Simulation summary

scalar-relativistic CCSD(T) gives the isolated neutral Mg–Te diatomic system (b = 0 trajectory on the lowest electronic state found, as a function of relative translational energy) (remark: not checked against measurements) a distance of closest approach at 1 eV of 1.954 Å, a distance of closest approach at 3 eV of 1.832 Å, a distance of closest approach at 10 eV of 1.601 Å, a distance of closest approach at 30 eV of 1.317 Å, a distance of closest approach at 100 eV of 1.014 Å and a distance of closest approach at 300 eV of 0.778 Å.

a collision-limit estimate on ωB97M-V//PBE0-D3(BJ) predicts that the gas-phase reaction In(allyl)3 → In(allyl)2 + allyl (remark: not checked against measurements) has a maximum possible log10 k∞ at 200 °C, k∞ in s⁻¹ of -1.4, a maximum possible log10 k∞ at 300 °C, k∞ in s⁻¹ of 2.3 and a maximum possible log10 k∞ at 400 °C, k∞ in s⁻¹ of 4.9.

PBE0-D3(BJ)//ωB97X-D3(BJ) predicts that the gas-phase ion-pair formation e⁻ + Cu(thd) → Cu⁺ + thd⁻ + e⁻ (thd: 2,2,6,6-tetramethyl-3,5-heptanedionato) (remark: not checked against measurements) has a thermochemical threshold E$_{th}$(0 K) of 8.50 eV.

In experiments on RuAl (Pm-3m), the formation enthalpy is -124 kJ/mol (give or take 0.017, by direct synthesis calorimetry). RPBE on r2SCAN geometries gives ruthenium monoaluminide (RuAl) (Pm-3m) a heat of formation of -0.63 eV/atom.

binary-encounter-Bethe (BEB) theory on Hartree-Fock orbitals with an ωB97M-V threshold gives gaseous Sc(SH) (name: (sulfanyl)scandium) (remark: not checked against measurements; Hartree-Fock's electronic state may differ from DFT's; a ground state's spin is unsure; spin-contaminated) a k$_{iz}$ (Maxwellian, T$_{e}$ = 2 eV) of 1.8e-15 m³/s, a k$_{iz}$ (Maxwellian, T$_{e}$ = 3 eV) of 7.9e-15 m³/s, a k$_{iz}$ (Maxwellian, T$_{e}$ = 5 eV) of 3e-14 m³/s and a k$_{iz}$ (Maxwellian, T$_{e}$ = 10 eV) of 1e-13 m³/s.

r2SCAN+rVV10 gives bis(ethylcyclopentadienyl)ruthenium adsorbed on a full inhibitor layer of acetic acid (bound by AcOH → C2H3O2* + ½ H2; 6.7 per nm²) on bare Cu(111) (1.48 nm² cell) a d$_{min}$(C_molecule–H_inhibitor) of 2.47 Å, a Ru height of the precursor above the pristine layer's top heavy atom of 3.2 Å and a total Bader charge of the adsorbed molecule of 0.02 e.

harmonic transition-state theory on RPBE//rev-vdW-DF2 gives the reaction Ru(CH3C(O)CHC(CH2)O)(acac)2* → Ru(acac)2* + CH3C(O)CHC(CH2)O* on Ru(0001) precovered with 15.7 Si per nm² (1.59 nm² cell, acac: acetylacetonate) (remark: the search may have missed a lower arrangement of the layer) a 200 °C forward rate constant, log10(k/s⁻¹) of 9.6, a 300 °C forward rate constant, log10(k/s⁻¹) of 10.1, a 400 °C forward rate constant, log10(k/s⁻¹) of 10.5 and a log10 of the reverse rate coefficient in s⁻¹ per surface site at 300 °C, for unit coverages of the reacting species of -19.5.

r2SCAN+rVV10 gives an m-Hf$_{0.5}$Zr$_{0.5}$O$_{2}$ (001) slab in vacuum (P21/c, 6 cation layers) (hafnium and zirconium occupying alternate planes, 2 H$_{2}$O added to each face of the 27 Å² cell) (remark: not checked against measurements; sensitive to the arrangement of H) a layer-averaged bond length for cation layer 1 (layer 1 at the face with the higher vacuum level) of 2.139 Å, a layer-averaged bond length for cation layer 2 (layer 1 at the face with the higher vacuum level) of 2.132 Å, a layer-averaged bond length for cation layer 3 (layer 1 at the face with the higher vacuum level) of 2.133 Å, a layer-averaged bond length for cation layer 4 (layer 1 at the face with the higher vacuum level) of 2.133 Å, a layer-averaged bond length for cation layer 5 (layer 1 at the face with the higher vacuum level) of 2.132 Å and a layer-averaged bond length for cation layer 6 (layer 1 at the face with the higher vacuum level) of 2.139 Å.

DFT-PBEsol gives a single Ir adatom at a B-type step on Ir(111) with 50% Sb in the edge row, at every other site (remark: the same calculation in r2SCAN+rVV10 missed its lab check on metal adatoms; the adatom is metastable, as it's lower once it enters or rearranges the surface; the added element's arrangement is assumed) an adsorption energy of the adatom attached to the step from the lower terrace, free-atom reference (negative = bound) of -6.989 eV.

CCSD(T)//ωB97X-D3(BJ) predicts that the reaction BHF(g) + e⁻ → BH⁻(g) + F(g) (remark: not checked against measurements) has a thermochemical threshold E$_{th}$(0 K) of 6.10 eV.

ωB97M-V//PBE0-D3(BJ) gives the gas-phase reaction BH2(NEt2) → BH3 + EtN=CHMe (remark: not checked against measurements) a reaction enthalpy ΔH$_{r}$ at T = 298 K of 236.6 kJ/mol, a reaction Gibbs energy, Δ$_{r}$G, at T = 298 K and p = 1 bar of 188 kJ/mol, a reaction Gibbs energy, Δ$_{r}$G, at T = 500 K and p = 1 bar of 153 kJ/mol and a reaction Gibbs energy, Δ$_{r}$G, at T = 700 K and p = 1 bar of 119 kJ/mol.

r2SCAN+rVV10 gives initially bare Mo(100), after adsorbing 15.2 F per nm² (0.79 nm² cell) (remark: r2SCAN+rVV10's magnetism here may be an artefact; this method missed its lab check on level shifts) a work function (WF) of 6.92 eV and a work function shift with respect to the unmodified surface of 2.77 eV.

ωB97M-V//PBE0-D3(BJ) gives the gas-phase reaction In(NEtMe)3 → In(NEtMe)2 + NEtMe (remark: not checked against measurements) a BDE at 298 K of 234.5 kJ/mol, a reaction Gibbs energy, Δ$_{r}$G, at T = 298 K and p = 1 bar of 174 kJ/mol, a reaction Gibbs energy, Δ$_{r}$G, at T = 500 K and p = 1 bar of 131 kJ/mol and a reaction Gibbs energy, Δ$_{r}$G, at T = 700 K and p = 1 bar of 90 kJ/mol.

DFT-r2SCAN predicts that L12 ZrRh$_{3}$ (Pm-3m) (remark: not checked against measurements) has a contribution of closed hole sheets to the total Fermi surface area of 79 % and a closed electron pockets, proportion of FS area of 21 %.

transition-state theory on HSE06-D3(BJ)//r2SCAN+rVV10 with a ωB97M-V cluster correction predicts that the etch step (*Si)3SiF + MeOH(g) → (*Si)3Si(OCH3) + HF(g) (MeOH replacing F) on Si(111):F (1 F per top Si) (periodic slab with a lateral area of 1.15 nm²) (remark: r2SCAN+rVV10 missed its lab check on barriers) has a base-10 logarithm of the reaction rate in s⁻¹ per unoccupied site, starting from the gaseous reactant at 1 Torr and 25 °C of -9.1, a base-10 logarithm of the reaction rate in s⁻¹ per unoccupied site, starting from the gaseous reactant at 1 Torr and 250 °C of -4.7, a base-10 logarithm of the reaction rate in s⁻¹ per unoccupied site, starting from the gaseous reactant at 1 Torr and 600 °C of -2.3, a log₁₀ of the surface reaction rate constant k (s⁻¹) from the adsorbed state at 25 °C of -1.8, a log₁₀ of the surface reaction rate constant k (s⁻¹) from the adsorbed state at 250 °C of 4.3 and a log₁₀ of the surface reaction rate constant k (s⁻¹) from the adsorbed state at 600 °C of 7.5.

LC-ωPBE-D3(BJ)/SMD//B3LYP-D4 predicts that H$_{3}$O⁺-promoted hydrolysis of the Si–O bond of the SiGe oxide model cluster SiF$_{3}$-OGe(OH)$_{3}$ in water (3 extra explicit H2O, [etchant] = 1 M, associative pathway) (remark: this method missed its lab check; probably too high, as the hydronium must stay beside the bond) has a G(TS4) − G(separated reactants) for Si-O cleavage at 25 °C of 64.6 kJ/mol and a ΔG of the product complex vs. separated reactants (25 °C) of 55.2 kJ/mol.

DFT (LDA) predicts that wurtzite Zn$_{0.67}$Mg$_{0.33}$O doped with Li on 4.17% of cation sites and charge-compensated by vacancies on 2.08% of the O sites (no applied stress, one SQS realization with cell contents Zn$_{30}$Mg$_{16}$Li$_{2}$O$_{47}$, uniformly poled (one domain)) (remark: not checked against measurements) has a C11 of 197 GPa, a C12 of 118 GPa, a C13 of 105 GPa, a C33 of 183 GPa and a C44 of 40 GPa.

r2SCAN+rVV10 predicts that wz-Al$_{0.67}$Sc$_{0.33}$N with a cation-site Ga concentration of 16.7% ((0001)-oriented film at -1% biaxial strain, single Al$_{24}$Sc$_{16}$Ga$_{8}$N$_{48}$ special quasirandom structure) (remark: not checked against measurements) has a c-axis longitudinal speed of sound under open-circuit conditions of 8.48 km s⁻¹.

DFT-r2SCAN gives an O atom (of a hydroxyl; neighbours Ga at 1.86 Å (which has 4 O), Zn at 1.92 Å (4 O); H at 0.982 Å; 0.98 Å from the defect) at interstitial H (charge +1; as a hydroxyl; nearest metals Ga at 2.4 Å, Zn at 2.4 Å, In at 3.1 Å, Ga at 3.3 Å and Ga at 3.3 Å) in reduced-density amorphous InGaZnO$_{4}$ (ρ = 5.24 g cm⁻³) (remark: not checked against measurements; a learned potential made the glass; without the cell's charged background, about 0.2 eV higher per unit of positive charge; with the core hole its sign may differ) an initial-state contribution to the O 1s binding energy shift from the average over O atoms in the defect-free film of 0.83 eV and an O 1s binding energy shift in the initial-state approximation, relative to the same atom without the defect of 1.17 eV.

DFT-r2SCAN gives a free-standing (001) slab, 1.18 nm thick, of niobium monoarsenide (NbAs) (I4$_{1}$md) (non-symmetric slab, 8 layers of atoms, niobium-terminated upper face decorated with ordered nitrogen adatoms at an areal density of 8.3 nm⁻²) (remark: this method missed its lab check on elements' work functions) a WF (avg. of top and bottom faces) of 5.99 eV.

PBEsol + harmonic transition-state theory on rescaled r2SCAN geometries and vibrations predicts that $\mathrm{N_{i}}$ diffusion in gold dialuminide (AuAl$_{2}$) (Fm-3m) (at 1 bar N$_{2}$, assuming a dilute solution and no compound formation) (remark: not checked against measurements) has a log₁₀[Φ/(atoms m⁻¹ s⁻¹)] at 100 °C of -3.9, a log₁₀[Φ/(atoms m⁻¹ s⁻¹)] at 400 °C of 6.0 and a log₁₀[Φ/(atoms m⁻¹ s⁻¹)] at 800 °C of 10.7.

r2SCAN+rVV10 gives a shorted capacitor of wurtzite GaN (0001) between W-ended WN(0001) electrodes (8 cation planes thick, NiAs-type WN strained to fit the film, single domain) (remark: the same calculation in HSE06 missed its lab check; an interface reacted; carriers spilled into the film in r2SCAN+rVV10, so barriers and fields reflect a pinned band edge, not the interface; in GaN, electron barriers came out too high and hole barriers too low) a conduction-band offset from the electrode Fermi level (P away from the interface) of -0.39 eV, a φ$_{Bn}$ at the interface where P points from the film into the electrode of 0.26 eV, a depth of the valence-band maximum below the electrode Fermi level (P away from the interface) of 2.69 eV and a depth of the valence-band maximum below the electrode Fermi level (P toward the interface) of 2.04 eV.

r2SCAN+rVV10 gives antipolar orthorhombic (Pbca) HfO2 with Si on 6.25% of the cation sites (clamped to the polar phase's (001) plane at -2% biaxial strain, in its own lowest orientation, one quasi-random Hf30Si2O64 cell) a mean q$_{B}$(Si) of 3.28 e, a mean q$_{B}$(Hf) of 2.73 e and a mean q$_{B}$(O) of -1.38 e.

DFT-r2SCAN predicts that a defect pair of a C substitutional on B and a H interstitial ($\mathrm{C_{B}}$–$\mathrm{H_{i}}$) in boron nitride (BN) (F-43m) (charge +1, C3v symmetry, atom: the defect's H, with 1 N and 1 C as neighbours) has a ∠N–H–C of 180 deg, a d(H···N) to the closest acceptor that N–H points towards of 2.03 Å, a N···N separation in the N–H···N contact with the nearest acceptor that the bond faces of 2.87 Å and a N-H···N angle to the nearest acceptor that the N-H bond points toward of 135 deg.